DFT results

1. Ba2CoMoO6 (space group Fm-3m, no. 225): DFT-PBEsol density of states N(E) averaged over approximately EF ± 0.2 eV 0.432 states/eV per atom, spin polarization P close to the Fermi level -99.47 %, largest atomic spin magnetic moment 2.587 Bohr magnetons [lab value: ordered moment 2 μB (for Co, 4 K, neutron diffraction)]
2. PbMgS2 (space group P-6m2): DFT (LDA) density of states N(E) averaged over approximately EF ± 0.2 eV 0.176 states/eV per atom
3. AlBNSb (space group P3m1, no. 156): DFT-r2SCAN density of states N(E) averaged over approximately EF ± 0.2 eV 0.158 states/eV per atom
4. SrZrC2I2 (space group Cm, no. 8), +1.6% isotropic strain within the (001) plane: PBE+D3(BJ) density of states N(E) averaged over approximately EF ± 0.2 eV 0.337 states/eV per atom, E_strained − E_unstrained 3.125 meV per atom, ⟨σ∥⟩ (tension positive) 1.350 GPa
5. gamma-molybdenum monocarbide (space group P-6m2, no. 187), at 9 gigapascals: DFT-PBE density of states N(E) averaged over approximately EF ± 0.2 eV 0.210 states/eV per atom, mean Fermi speed 5.652 10⁵ m/s, ħω_p (directional average) 4.266 eV, intraband plasma energy for polarisation parallel to the basal plane 4.423 eV, ħω_p,c 3.933 eV, directionally averaged resistivity–mean free path product 16.23 10⁻¹⁶ Ω m²
6. Zr2CSi (space group Pmmn, no. 59): DFT-PBE density of states N(E) averaged over approximately EF ± 0.2 eV 0.277 states/eV per atom
7. Ta2Si3C5 (space group I-4m2, no. 119), -0.8% isotropic strain within the (001) plane: DFT-PBE density of states N(E) averaged over approximately EF ± 0.2 eV 0.422 states/eV per atom
8. SnBiBr (space group P3m1, no. 156): r²SCAN+D3(BJ) (remark: doubtful) density of states N(E) averaged over approximately EF ± 0.2 eV 0.274 states/eV per atom
9. cubic perovskite lead metagermanate: DFT (LDA) (remark: doubtful) density of states N(E) averaged over approximately EF ± 0.2 eV 0.015 states/eV per atom
10. CaAgGe (space group P-62m, no. 189), +1.5% isotropic strain within the (0001) plane: vdW-DF-C09 density of states N(E) averaged over approximately EF ± 0.2 eV 0.592 states/eV per atom, E_strained − E_unstrained 3.773 meV per atom, ⟨σ∥⟩ (tension positive) 1.524 GPa
11. TiSnN2 (space group R-3m), at 7.5 GPa: r²SCAN+rVV10 density of states N(E) averaged over approximately EF ± 0.2 eV 0.160 states/eV per atom, mean Fermi speed 2.807 10⁵ m/s
12. Sn2Si3 (space group Imm2, no. 44), [100], [001] shear strain component = +0.75%: DFT-r2SCAN density of states N(E) averaged over approximately EF ± 0.2 eV 0.051 states/eV per atom
13. Nb6AlAs (space group Pm-3, no. 200), in the unit cell of Nb6AlSb: DFT-PBEsol density of states N(E) averaged over approximately EF ± 0.2 eV 1.309 states/eV per atom
14. In3GaTe3Se (space group Immm, no. 71), ε = +2.4% along [100], all other strain components zero: DFT-r2SCAN density of states N(E) averaged over approximately EF ± 0.2 eV 0.405 states/eV per atom, uniaxial normal stress (compression negative) 1.843 GPa
15. FeCo2Si (space group Fm-3m, no. 225), +1% isotropic strain within the (001) plane: LAK (remark: doubtful) density of states N(E) averaged over approximately EF ± 0.2 eV 0.144 states/eV per atom, spin polarization P close to the Fermi level 91.96 %
16. Pt4SiPb3 (space group Pm, no. 6), in the unit cell of Pt4SiGe3: DFT-PBEsol density of states N(E) averaged over approximately EF ± 0.2 eV 0.212 states/eV per atom